Task: estimate the HSE06 result for the Pb(Cu) defect in CuBC4N4 (No. 215) (substituted fraction x = 1/4).
Answer: calculated widest gap in the density of states around EF 2.361 eV, calculated HOMO-LUMO gap 1.417 eV, total spin moment per cell 1 Bohr magnetons and highest spin magnetic moment among all atomic sites 0.211 Bohr magnetons

Task: estimate the HSE06 result for As substituting for O (next to 2 Zr) in Ruddlesden-Popper Ba2ZrO4 (I4/mmm) (1 in 20) (remark: doubtful: the cells may be in different spin or electronic states, so their differences needn't come from the stated change).
Answer: calculated widest gap in the density of states around EF 1.663 eV and calculated HOMO-LUMO gap 1.456 eV

When undoped NaAsS2 (P21/c) is measured, the band gap is 2.23 eV.
Task: estimate the r2SCAN result for the neutral As(Na) defect in NaAsS2 (No. 9) (simulation box of 32 atoms).
Answer: calculated widest gap in the density of states around EF 1.082 eV and calculated HOMO-LUMO gap 1.082 eV

Q: What does HSE06 give for Ba2RuAlO6 (No. 166) (remark: not the ground state)?
A: The calculated widest gap in the density of states around EF is 2.012 eV, the calculated HOMO-LUMO gap is 2.012 eV and the highest spin magnetic moment among all atomic sites is 1.799 Bohr magnetons.